monoclinic ScAl2In3N6 (scandium aluminum indium nitride) (C2/m, no. 12), (010) face, film thickness 14.1 Å by vdW-DF2 => work function 4.9 eV
tetragonal intermetallic PdAu2 (I4/mmm, no. 139) by PBEsol => formation energy -0.1 eV/atom
cubic intermetallic LaAc3 (Pm-3m, no. 221) by PET-OMat-S (machine-learned potential) => bulk modulus 23 GPa
W2Se3Te (Pmn21), sheet, 2 layers by LDA (remark: doubtful) => ionization potential 4.7 eV
MgZnF4 (P-421m), (100) surface, 9.5 Å film by PBE => ionization potential 9.0 eV
NaBiF4 (R-3m), (11-20) surface, 4.1 Å film by PBE0@PBE => electron affinity 1.8 eV
monoclinic Ge4Pd3Pt5Si4 (Cm, no. 8) by r²SCAN => density of states within about 0.4 eV of the Fermi level 0.260 states/eV per atom
trigonal InAl3N4 (indium aluminum nitride) (P3m1, no. 156), (11-20) face, film thickness 4.8 Å by PBEsol => ionization potential 5.3 eV
tetragonal GeHf2O8Si (I-4, no. 82), Ta_{Hf} defect (site 1 of 2), substitution level 1/4 by PBE => net spin moment of the cell 1 μB, largest spin moment on one atom 0.689 μB
rhombohedral Sb2SeTe2 (R-3m, no. 166), nanosheet, layer number N = 1 by HSE06 => calculated band gap 1.1 eV [experiment: bulk Sb2SeTe2 (alloy, R-3m): band gap = 0.24 eV (300 K, infrared transmission)]
trigonal HfS3SeSn (P3m1, no. 156), Cl_{Se} defect, substitution level 1/4 by PBE+D3(BJ) => substitution energy -0.6 eV
orthorhombic tantalum(V) oxide (Ta2O5) (Pmmn, no. 59), (010) face, film thickness 6.5 Å by vdW-DF-C09 => calculated band gap 1.8 eV [experiment: Ta2O5 (phase not stated): band gap = 4.0 eV (n-type)]
GeSi2C2Sn (I-4m2), neutral Sn vacancy, 30-atom cell, from the pure elements by r²SCAN => formation energy 3.2 eV
rhombohedral PbSi7 (lead silicide) (R3m, no. 160) by PBEsol => volume 22 Å³/atom
fcc protactinium, Hf_{Pa} defect, substitution level 1/27 by r²SCAN => substitution energy 0.2 eV
orthorhombic Bi2Se3 (Pnma), (100) surface, 11.7 Å film by r²SCAN => electron affinity 4.3 eV